compound; symmetry; system; method; remark; result; experimental value
TaMoCN(11-20) surface; P-6m2, No. 187; 9.0 Å thick film; DFT-PBEsol; -; work function 3.60 eV; -
Ga3YN4; P-43m; neutral Ga-on-Y antisite, 32-atom cell, from the pure elements; DFT-PBEsol; -; formation energy 0.94 eV; -
β-Ge3N4; P63/m; -; HSE06@PBE; -; calculated smallest direct gap 3.297 eV; -
ZrOS; P213; (001) surface, 5.7 Å film; MACE-MPA-0 (machine-learned potential); -; surface energy 1.22 J/m²; -
zinc-blende TiC(110) surface; F-43m, No. 216; 10.0 Å thick film; DFT-r2SCAN; -; ionization potential 3.72 eV; -
Nb2AsP; Imm2; (010) surface, 8.5 Å film; PET-OMAD-S (machine-learned potential); -; surface energy 2.57 J/m²; -
Co2AgPd; P2/m, No. 10; -; DFT-PBE; doubtful: it includes the strain energy of another functional's geometry; energy of mixing from CoAg and CoPd in the R-3m structure 16.83 meV/atom; -
Y2ScAlO6(11-20) surface; P-6m2, No. 187; 7.0 Å thick film; DFT (LDA); doubtful: it includes the strain energy of another functional's geometry; surface energy 1.35 J/m²; -
TiCrC2(11-20) surface; R-3m, No. 166; 7.3 Å thick film; PET-OMat-S (machine-learned potential); -; surface energy 2.51 J/m²; -
Cd4SSe3; Cm; (010) surface, 10.8 Å film; DFT-PBE; -; ionization potential 5.81 eV; -
Ga2AlP3; I-4m2, No. 119; -; PBEsol+D3(BJ); -; calculated band gap 1.53 eV; -
Y3In2AlGa2N8; Cm; -; DFT-PBEsol; doubtful: the cell and its end members may not have kept one structure; energy of mixing from Y3In2Al3N8 and Y3In2Ga3N8 in the Cm structure -2.163 meV/atom; -
SnGe2SeTe2; P3m1, No. 156; -; DFT-PBEsol; -; bulk modulus 45 GPa; -
Ge4SeS3; -; ultrathin sheet; DFT (LDA); -; energy of mixing from GeSe and GeS as such sheets 5.047 meV/atom; -
ScGaAl2N4; Pm, No. 6; biaxially strained by +3% in the (010) plane ({11-20} in parent hexagonal indices); PBE0; -; "calculated widest gap near the Fermi level 4.751 eV; calculated gap between filled and empty levels 4.751 eV"; -
MoSeTe; P3m1, No. 156; substitutional Nb on the Mo site (site 2 of 4), Nb doping level: 25%; rev-vdW-DF2; -; "lattice constant a 3.457 Å; lattice constant c 26.78 Å; mean distance from the doped site to its 6 nearest neighbours 2.607 Å; change in volume per atom 1.308 %"; -
Ge5STe4(010) surface; Cm, No. 8; 4.1 Å thick film; DFT-HSE06; doubtful; calculated smallest direct gap 0.949 eV; -
BaHfAl4; F-43m, No. 216; substitutional Ti on the Hf site, 1-in-4 replacement; PET-OMat-S (machine-learned potential); -; substitution energy 0.31 eV; -
Ta2NbGe6; C222, No. 21; -; DFT-PBEsol; -; density of states within about 0.2 eV of the Fermi level 0.388 states/eV per atom; -
Ga4SbP3; P-43m, No. 215; -; PET-OMat-S (machine-learned potential); -; formation energy -0.29 eV per atom; -
MgZn3O4; P3m1, No. 156; -; DFT (LDA); -; "calculated widest gap near the Fermi level 1.349 eV; calculated gap between filled and empty levels 1.349 eV"; Mg0.25Zn0.75O (alloy, wurtzite, P63mc): band gap 3.8 eV (film, 300 K, optical absorption)
Suzuki-type Li6VCl8; -; -; PET-OMat-S (machine-learned potential); -; volume 18.3 Å³ per atom; volume 18.18 Å³/atom (diffraction)
RuCoNiAl; F-43m; neutral Al vacancy, 32-atom cell; MS2; -; "density of states within about 0.4 eV of the Fermi level 0.799 states/eV per atom; spin polarisation near the Fermi level -10.56 %; net spin moment of the cell 21.97 μB; largest spin moment on one atom 1.587 μB"; -
TaNbAl6; C2/m, No. 12; -; DFT-PBEsol; -; density of states within about 0.4 eV of the Fermi level 0.165 states/eV per atom; -
ZnCdSnO4; Pmc2_1, No. 26; -; DFT-PBEsol; -; volume 11.9 Å³ per atom; -
GeSi2N4; P2_1/m, No. 11; neutral missing N atom (site 2 of 4), 28-atom supercell, referenced to the pure elements; PBE+D3(BJ); doubtful: it includes the strain energy of another functional's geometry; formation energy 4.65 eV; -
chalcopyrite MgSiN2(110) surface; I-42d, No. 122; 6.5 Å thick film; PW91; doubtful: it includes the strain energy of another functional's geometry; surface energy 2.00 J/m²; -
ZrAl3; C2/m, No. 12; substitutional Zn on the Al site (site 3 of 3), 1-in-24 replacement; DFT-PBEsol; -; density of states within about 0.4 eV of the Fermi level 0.262 states/eV per atom; -
HfZrO4; P-4m2, No. 115; substitutional N on the O site (10-fold site), N doping level: 6.25%; DFT (LDA); -; "lattice constant a 3.568 Å; lattice constant c 5.062 Å; mean distance from the doped site to its 10 nearest neighbours 2.421 Å; change in volume per atom 0.647 %"; -
CuInO2(11-20) surface; P3m1, No. 156; 5.1 Å thick film; PET-OMat-S (machine-learned potential); -; surface energy 0.61 J/m²; -
K2MgH4; I4/mmm, No. 139; substitutional O on the H site (2-fold site), 12.5% O-doped, under +3.6% (001) epitaxial strain; MS2; -; "calculated widest gap near the Fermi level 3.745 eV; calculated gap between filled and empty levels 0.000 eV"; -
CdGa4As4Se; Cm, No. 8; substitutional Zn on the Ga site (site 2 of 4), 1-in-12 replacement; DFT (LDA); doubtful: it includes the strain energy of another functional's geometry; substitution energy 0.72 eV; -